DFT results

Compound; Symmetry; Case; Functional; Result; experiment
MgZnO2; P-4m2; +1.6% biaxial strain in the (100) plane; HSE06@PBE; theoretical band gap 3.59 eV; MgZnO2 (alloy, P63mc): band gap 4.5 eV (film)
aluminium arsenide; -; -; SCAN; volume 22.8 Å³ per atom; volume 22.67 Å³/atom (diffraction)
ordered Ga0.75Al0.25As; I-42m; -; GLLB-SC; mean electron mass 0.07 electron masses; -
Ti2AlC MAX phase; -; -; SevenNet-0 (machine-learned potential); volume 14.0 Å³ per atom; -
antifluorite K2Se; Fm-3m; -; PBE0@PBE; theoretical band gap 3.76 eV; -
zinc blende ZnS; -; -; PBEsol; "shear modulus (Hill average) 34.55 GPa; Young's modulus (Hill average) 90.60 GPa; elastic constant C11 107.8 GPa; elastic constant C12 66.07 GPa; elastic constant C44 48.40 GPa"; shear modulus 31.8 GPa (β, polycrystal), Young's modulus 75 GPa (zincblende), C11 104.6 GPa (single crystal, 300 K), C12 65.3 GPa (zincblende, 300 K), C44 44.6 GPa (sphalerite, single crystal, 298 K)
w-boron nitride; -; -; PBEsol; theoretical smallest direct gap 8.199 eV; BN (hexagonal (layered), P63/mmc): smallest direct gap 6.42 eV (film, 300 K, photocurrent excitation spectroscopy)
α-MoB2; P6/mmm; -; PBEsol; elastic Debye temperature 781.5 K; MoB2 (phase not stated): Debye temperature 534 K (calorimetric, low-temperature heat capacity)